Computed values

1. tetragonal Cu₂MnSnS₄ (#82), on the lattice of Cu2MgSnS4: DFT-HSE06 net moment 0.62 μB per atom [expt.: unstrained Cu2MnSnS4 (I-42m): saturation moment per atom = 0.5875 μB (in a saturating field, 1.4 K, vibrating-sample magnetometry)]
2. trigonal FeCo₄Mn (#156): DFT-r2SCAN net moment 2.25 μB per atom
3. rhombohedral La₂FeZnO₆ (#148), at 15 GPa: DFT-r2SCAN net moment 0.40 μB per atom
4. orthorhombic Ta₂Fe₂Ir₃Rh (#69): AM05 net moment 0.41 μB per atom
5. tetragonal Hf₈Co₂MgAg (#139): DFT-r2SCAN net moment 0.15 μB per atom
6. cubic HfMnCuRh (#216): vdW-DF-cx+SOC net moment 1.02 μB per atom
7. BaSr2Mn2O8 (R3m): DFT-HSE06 net moment 0.31 μB per atom
8. NiGa2S4 (C2/m): HSE12 net moment 0.00 μB per atom
9. monoclinic La₃Fe₆Si₂Ge (#12): DFT (LDA) net moment 0.77 μB per atom
10. monoclinic Sr₂MnO₃ (#12): DFT-HSE06 net moment 0.57 μB per atom
11. tetragonal MnNi₂CuN (#123): optB86b-vdW (remark: not the ground state) net moment 0.75 μB per atom
12. tetragonal Rh₂CoAl₃ (#123): HISS net moment 0.15 μB per atom
13. tetragonal Ti₃Cu₄ (#139), -1% biaxial strain in the (001) plane: r2SCAN+D3(BJ)-ATM net moment 0.07 μB per atom
14. MgLu2IrO6 (R-3): PBEsol+U net moment 0.09 μB per atom
15. PbSb2O6-type MnSb₂O₆: r2SCAN+SOC net moment 0.56 μB per atom [expt.: saturation moment per atom = 0.5444 μB (powder, in a saturating field, 2.4 K, pulsed-field magnetisation up to 25 T)]
16. Fe3Co4Ga (P4/mmm): DFT-PBEsol net moment 1.77 μB per atom